Computed values

anti-Ruddlesden–Popper Ca4As2O (#139), +2% uniaxial strain along [001]; HSE06@PBE; calculated direct band gap 2.373 eV
ordered W0.25Mo0.75SSe (#6), -3% biaxial strain in the (001) plane; GFN1-xTB (tight binding) (remark: doubtful: it relaxed to a cell whose proportions differ from the given one's by over 8%); calculated direct band gap 1.287 eV
GeSSe, free-standing 2D crystal, on the lattice of HfSSe; HSE06; calculated direct band gap 1.459 eV
Sc3Ga2N5 (C2/m), -2.25% biaxial strain in the (100) plane, other dimensions held; PBEsol; calculated direct band gap 1.240 eV
ordered GeS0.125Se0.875 (#6), -3% biaxial strain in the (001) plane; rev-vdW-DF2 (remark: doubtful: the gap is so narrow that the bands may be crossed or inverted); calculated direct band gap 0.120 eV
ScGa3O6 (#164), on the lattice of ScIn3O6; LDA; calculated direct band gap 0.904 eV
anatase-type ZrO2, +3% uniaxial strain along [001]; GW (G0W0@PBEsol); calculated direct band gap 6.127 eV; vs experiment: unstrained ZrO2 (monoclinic, P21/c): smallest direct gap = 5.3 eV (electron energy loss spectroscopy)
K3Na3Bi2 (P-6m2); HSE06+D4; calculated direct band gap 0.339 eV
hexagonal WO3 (#191), at 3 GPa; HSE06; calculated direct band gap 2.518 eV; vs experiment: WO3 (P21/c) at ambient pressure: smallest direct gap = 3.5 eV (direct optical gap, photoelectrochemical)
Mg2Zn4SSe5 (P3m1); HSE06@PBE; calculated direct band gap 2.453 eV
ordered Sn0.25Ge0.125Si0.625 (#35); PBEsol; calculated direct band gap 0.157 eV
InTe (P63/mmc), -3.6% biaxial strain in the (0001) plane; HSE06@PBE; calculated direct band gap 1.554 eV; vs experiment: InTe (P63/mmc): band gap = 1.8 eV (film, 2 layers, scanning tunnelling spectroscopy)
SiSe2 (#122), on the lattice of SiS2; HSE06@PBE; calculated direct band gap 2.118 eV
LuYAl2O6 (#164), on the lattice of LaYAl2O6; PBE; calculated direct band gap 3.327 eV
ordered SnGe0.5Si1.5N4 (#6), -3% biaxial strain in the (001) plane, other dimensions held; PBEsol; calculated direct band gap 2.127 eV
ordered AlP0.5As0.25Sb0.25 (#25); GW (G0W0@PBE) (remark: doubtful: the step to a band edge, which was taken from another method's bands, may not hold here); calculated direct band gap 1.626 eV
GaAl2PAs2 (P3m1), -1% biaxial strain in the (0001) plane; WC; calculated direct band gap 1.416 eV
1T-HfS2; GW (G0W0@PBE); calculated direct band gap 2.677 eV
Y2AlN3 (#71); optB88-vdW; calculated direct band gap 1.247 eV
ordered Mg0.25Zn0.75O (#156), -1.2% biaxial strain in the (0001) plane; PBEsol; calculated direct band gap 0.997 eV; vs experiment: Mg0.25Zn0.75O (alloy, P63mc): band gap = 3.83 eV (film, optical absorption)
SrHfO3 (R3m); rSCAN; calculated direct band gap 4.739 eV; vs experiment: SrHfO3 (Pnma): band gap = 6.1 eV (film, spectroscopic ellipsometry)
Al2Ge4O11 (P-1), +1% uniaxial strain along [010], other dimensions held; HSE06@PBE; calculated direct band gap 4.208 eV
ordered Sn0.25Ge0.25Si0.5O2 (#35), -1% biaxial strain in the (001) plane; LAK; calculated direct band gap 3.619 eV
AlPS4 (#23), +1.6% biaxial strain in the (001) plane; r2SCAN+D3(BJ); calculated direct band gap 2.998 eV
β-NaFeO2-type ZnGeN2; PBE0@PBE; calculated direct band gap 3.951 eV; vs experiment: band gap = 3.4 eV (vapor-liquid-solid grown, photoluminescence)
Mg2AsBr (#166), -0.5% biaxial strain in the (10-10) plane; LDA (remark: doubtful: the cell isn't fully relaxed); calculated direct band gap 0.557 eV
Ga2AlPAs2 (#119), -3.6% biaxial strain in the (100) plane, other dimensions held; HSE06@PBE; calculated direct band gap 1.810 eV
BaBiO2Br (#107); SCAN; calculated direct band gap 2.670 eV
Ge2N2O (Imm2); HSE06@PBE; calculated direct band gap 4.505 eV
rutile SnO2, -1% biaxial strain in the (001) plane; GW (G0W0@PBE); calculated direct band gap 1.925 eV; vs experiment: unstrained SnO2 (rutile, P42/mnm): band gap = 3.5 eV
hexagonal Ge2Sb2Te5; rev-vdW-DF2 (remark: doubtful: the k-points may have missed a band edge, or a crossing of bands); calculated direct band gap 0.282 eV; vs experiment: optical gap = 0.5 eV (hexagonal)
CsGeBrI2 (#8); PBEsol; calculated direct band gap 0.659 eV